Simulation summary

* Ba3Y (Cmmm, #65): HSE06 D(E) averaged from about 0.2 eV below to about 0.2 eV above E_F 0.973 states/eV per atom, average v_F 2.561 10⁵ m/s
* SiB (R3m, #160): HISS average volume per atom 10.0 Å³/atom
* Ca2AuAs (Fm-3m): r2SCAN calculated energy band gap 0.47 eV
* YCoH6 (R-3m): vdW-DF2 formation energy per atom -0.32 eV atom⁻¹
* Ga2SbTe3Se (Cm, #8): HSE06 formation energy per atom -0.25 eV atom⁻¹
* BaReN3 (Cmcm), on the lattice of BaMnN3: HISS+SOC D(E) averaged from about 0.2 eV below to about 0.2 eV above E_F 0.242 states/eV per atom
* NaCuAl2Se4 (I-4, #82): HSE06 volumetric mass density 3.913 g cm⁻³, average nearest-neighbor distance 2.456 Å, a-axis lattice constant 5.992 Å, unit-cell edge length c 10.79 Å, average distance from the Na site to its 4 nearest neighbors 2.754 Å
* MgCd3SeTe3 (R3m, #160): PET-OMat-S (machine-learned potential) average volume per atom 34.0 Å³/atom
* ordered W0.5Mo0.5Ru (P4/mmm, #123): SOGGA frequency of the lowest Γ-point optical mode (negative values denote imaginary frequencies) 127.4 cm⁻¹
* Al3PAsSb (C222, #21), ε_[010] = -2%, uniaxial: PET-OMat-S (machine-learned potential) E_strain 1.996 meV atom⁻¹, uniaxial stress (tension positive) -1.236 GPa
* MgCdZnTe3 (P63mc): PET-OMAD-S (machine-learned potential) (remark: without LO-TO splitting) top zone-centre optical mode 275 cm⁻¹
* Nb2WTaC4 (Cm, #8): PBEsol bulk modulus K 318 GPa
* AgAlS2 (P3m1, #156): r2SCAN average volume per atom 18.3 Å³/atom [measured: volume = 18.14 Å³/atom (diffraction)]
* SiGe3 (R3m), -1.5% biaxial strain in the (0001) plane: PBEsol average volume per atom 21.5 Å³/atom
* ScTiCu4GaAl (P4/mmm, #123): PET-OMAD-S (machine-learned potential) frequency of the lowest Γ-point optical mode (negative values denote imaginary frequencies) 43.35 cm⁻¹
* Mg3Zn3S2Te4 (Cm, #8): PBEsol (remark: doubtful) hole eff. mass (directional harmonic avg.) 0.502 m0
* MoRuSi (I4mm): r2SCAN formation energy per atom -0.39 eV atom⁻¹
* CsKBi2O5 (P1, #1): WC (remark: doubtful) electron effective mass m* 1.11 m0
* ordered Cd0.2Zn0.8S (R3m, #160): r2SCAN electron effective mass m* 0.19 m0
* Ga3Al2N2P3 (I-4m2, #119): PBEsol Hill-averaged shear modulus G_H 61.70 GPa, Young's modulus (Voigt–Reuss–Hill average) 156.6 GPa, C11 211.1 GPa, C12 50.77 GPa, C13 85.90 GPa, C33 151.8 GPa
* HfCr5Ga2 (P-4m2, #115): r2SCAN average volume per atom 13.2 Å³/atom
* Mg2LaZn2 (I4/mmm, #139), ε_biax = -3% in the (110) plane: LDA D(E) averaged from about 0.2 eV below to about 0.2 eV above E_F 0.880 states/eV per atom, average in-plane normal stress (+ tensile, − compressive) -2.893 GPa
* Pd5Pt3Si4 (I-42m): MACE-MPA-0 (machine-learned potential) (remark: doubtful) excess enthalpy over a mechanical mixture of I4/mmm Pt2Si and I4/mmm Pd2Si -13.39 meV atom⁻¹
* CaAuSi2 (P63/mmc, #194): SOGGA frequency of the lowest Γ-point optical mode (negative values denote imaginary frequencies) 34.76 cm⁻¹